Calculated properties

[DFT (r2SCAN)] kiddcreekite Cu6S8SnW: volume = 20 Å3/atom
[DFT (r2SCAN)] RbVNF3 in P4mm: volume = 16 Å3/atom
[r2SCAN+rVV10] tetragonal TeTh2 in I4/mmm: volume = 32 Å3/atom
[DFT (r2SCAN)] tetragonal Ga4In33Rh5Zn2 in P4: volume = 23 Å3/atom
[DFT (r2SCAN)] TlSnTeBr in Pmm2: volume = 36 Å3/atom
[DFT (r2SCAN)] monoclinic K3O12Sc2V3 in C2/c: volume = 14 Å3/atom
[r2SCAN+rVV10] monoclinic BiIO4 in P21/c: volume = 15 Å3/atom; vs experimental value: BiIO4 (Pca21): volume 14.96 Å³/atom (296 K, diffraction)
[r2SCAN+rVV10] tetragonal CsIn2Sb2 in I4/mmm: volume = 37 Å3/atom
[r2SCAN+rVV10] orthorhombic As2Na2Sn in Pna21: volume = 27 Å3/atom
[DFT (r2SCAN)] rhombohedral InTe in R-3m: volume = 38 Å3/atom; vs experimental value: InTe (Fm-3m): volume 29.22 Å³/atom (diffraction)
[DFT (r2SCAN)] triclinic O6ReV in P1: volume = 13 Å3/atom
[DFT (r2SCAN)] tetragonal MgSnY in I4/mmm: volume = 26 Å3/atom